First-principles data

Compound & Symmetry & System & Functional & Remark & Result & experiment \\
\hline
Mg$_{3}$Y$_{3}$AuCu$_{2}$ & P31m & - & r2SCAN meta-GGA & - & density of states within about 0.4 eV of the Fermi energy 0.807 states/eV per atom & - \\
LaPdBi$_{2}$ & P4/nmm & - & DFT (PBEsol) & - & atomic volume 26.4 Å³/atom & - \\
Mn3Fe3Ga2 & Pmmm & neutral Fe-on-Ga antisite, 32-atom cell, from the pure elements & SevenNet-l3i5 (machine-learned potential) & doubtful: it relaxed to a cell whose proportions differ from the given one's by over 8% & defect formation enthalpy ΔH$_{f}$ 0.82 eV & - \\
AlSiP & P3m1 & Hg substituting for Al (next to 3 P and 1 Si), 1 in 18 & HSE06 hybrid DFT & - & computed largest E$_{g}$ near the Fermi energy 1.307 eV; computed HOMO-LUMO energy gap ΔE$_{HL}$ 0.000 eV & - \\
(100) D022 WNi$_{3}$ surface & - & 7.1 Å thick film & MEAM (force field) & - & surface energy per unit area 2.10 J m⁻² & - \\
Hf$_{6}$ZnSn$_{2}$ & - & film, in (10$\bar{1}$0) orientation,, thickness: approx. 13 Å, indexing: ordered cell, substitution: Sb for outermost Sn & DFT (PBEsol) & - & computed bandgap energy 0.00 eV & - \\
Fe$_{5}$Al$_{3}$B$_{2}$ & P4/mbm & V$_{Al}$[0] (15-fold site), simulation box of 40 atoms & DFT (PBEsol) & - & density of states within about 0.4 eV of the Fermi energy 0.886 states/eV per atom; spin polarization near the Fermi level -54.32 %; largest single-site spin moment (m$_{max}$) 1.293 Bohr magnetons & - \\
YBiO3 & R3c & - & r2SCAN meta-GGA & - & lattice parameter a 6.036 angstrom; c-axis length 14.99 angstrom; ρ 7.285 g/cm^3 & - \\
Ga2Al3Sb5 & I-4m2 & (100) surface, 8.7 Å film & HSE06 hybrid DFT & - & computed bandgap energy 1.26 eV & - \\
(100) SrAg$_{3}$Ga surface & I4mm & 4.7 Å thick film & HISS & doubtful: it includes the strain energy of another functional's geometry & surface energy per unit area 0.71 J m⁻² & - \\
Lu4Co2Sn5 & C2/m & - & DFT (PBEsol) & - & atomic volume 21.5 Å³/atom & - \\
(11$\bar{2}$0) ordered Mg$_{0.4}$Cd$_{0.6}$Se$_{0.2}$Te$_{0.8}$ surface & R3m & 9.0 Å thick film & HSE06 hybrid DFT & - & computed bandgap energy 2.47 eV & - \\
Ta$_{2}$Ni$_{3}$Al & P6$_{3}$/mmc & - & r2SCAN meta-GGA & - & atomic volume 13.2 Å³/atom & - \\
ZrSSe & Pnma & F$_{i}$[0], simulation box of 24 atoms & vdW-DF3-opt2 & - & computed largest E$_{g}$ near the Fermi energy 0.622 eV; computed HOMO-LUMO energy gap ΔE$_{HL}$ 0.000 eV & ZrSSe (P-3m1): band gap = 1.46 eV (single crystal, n-type, approximate) \\
(100) Ga$_{5}$N$_{2}$P$_{3}$ surface & Imm2 & 5.4 Å thick film & DFT (PBEsol) & - & computed bandgap energy 0.63 eV & - \\
NaScP$_{2}$S$_{6}$ & Fdd2 & Bi$_{S}$ (site 2 of 3), 1 in every 24 substituted & HSE06 hybrid DFT & - & substitution energy E$_{sub}$ 2.61 eV & - \\
ZrAuGe$_{2}$ & P4/nmm & - & PET-OMAD-S (machine-learned potential) & - & elastic stiffness c44 61.05 GPa; polycrystalline Poisson's ratio ν (Hill average) 0.309; v$_{L}$ (polycrystal) 4.367 km s⁻¹; v$_{t}$ (polycrystal) 2.295 km s⁻¹; Debye temperature derived from elastic moduli 293.6 K & - \\
antiperovskite Sr$_{3}$NBi & - & - & PBE0@PBE & - & computed bandgap energy 1.74 eV & optical gap = 0.89 eV (at an unstated temperature, by diffuse reflectance, on a powder) \\
YVO4 & I41/amd & Ca substituting for V, 1 in 6 & HSE06 hybrid DFT & doubtful & computed largest E$_{g}$ near the Fermi energy 1.835 eV & undoped YVO4 (I41/amd): band gap = 3.7 eV (phosphor host, Eu activated) \\
CdIn$_{2}$SnAs$_{3}$P & Cm & - & PET-OMat-S (machine-learned potential) & - & K$_{0}$ 50 GPa & - \\
Sr$_{2}$Au$_{4}$ZnAl$_{3}$ & C222 & Pt$_{Au}$ (site 1 of 3), 1 in every 12 substituted & EV93 & - & density of states within about 0.4 eV of the Fermi energy 0.473 states/eV per atom & - \\
ordered Pb$_{2}$CdSe$_{2.5}$Te$_{0.5}$ & P$\bar{3}$m1 & - & LAK & - & average electron effective mass 0.19 m_e & - \\
Fe$_{2}$PtCoNi$_{5}$ & Cm & - & DFT (PBEsol) & - & heat of formation -0.07 eV atom⁻¹ & - \\
Ba2PbB6O12 & R-3 & neutral B vacancy, 42-atom cell & DFT (PBEsol) & - & cell spin magnetic moment 1 Bohr magnetons; largest single-site spin moment (m$_{max}$) 0.327 Bohr magnetons & - \\
MoN & P6$_{3}$/mmc & Hf$_{Mo}$ (site 1 of 2), 1 in every 36 substituted & r2SCAN+SOC & - & density of states within about 0.4 eV of the Fermi energy 0.383 states/eV per atom & - \\
In$_{3}$Ga$_{3}$PAs$_{5}$ & Cm & Ge$_{Ga}$ (site 2 of 3), 16.7% Ge substitution & r2SCAN meta-GGA & - & lattice parameter a 15.34 angstrom; b-axis lattice constant 4.187 angstrom; c-axis length 9.829 angstrom; change in cell volume per atom 0.929 % & - \\
ScTe & P4/nmm & (110) surface, 11.3 Å film & r2SCAN meta-GGA & - & density of states within about 0.2 eV of the Fermi energy 0.689 states/eV per atom & - \\
super-Cmcm InSb & - & Sn$_{Sb}$ (6-fold site), 1 in every 12 substituted & HSE06 hybrid DFT & doubtful & density of states within about 0.4 eV of the Fermi energy 0.301 states/eV per atom & - \\
(110) ScPdAuZn surface & F$\bar{4}$3m & 9.0 Å thick film & r2SCAN meta-GGA & - & surface energy per unit area 1.19 J m⁻² & - \\
In$_{3}$Ga$_{3}$SeTe$_{5}$ & Cm & Pb$_{Ga}$ (site 2 of 3), 1 in every 9 substituted & r2SCAN+D3(BJ) & - & computed largest E$_{g}$ near the Fermi energy 0.251 eV; computed HOMO-LUMO energy gap ΔE$_{HL}$ 0.000 eV & - \\
Ti2SnS6 & P-31m & Bi substituting for Ti, 1 in 6 & r2SCAN+D3(BJ) & - & lattice parameter a 6.184 angstrom; c-axis length 5.798 angstrom; avg. dopant–NN distance (6 neighbors) 2.658 angstrom; change in cell volume per atom 3.834 % & - \\
ScTiIr & P-62m & - & DFT (PBEsol) & - & density of states within about 0.2 eV of the Fermi energy 1.213 states/eV per atom; modulus of rigidity (Hill average) 32.38 GPa; VRH-averaged elastic modulus E 90.36 GPa; elastic stiffness c11 189.7 GPa; elastic stiffness c12 137.7 GPa; elastic stiffness c13 113.3 GPa & - \\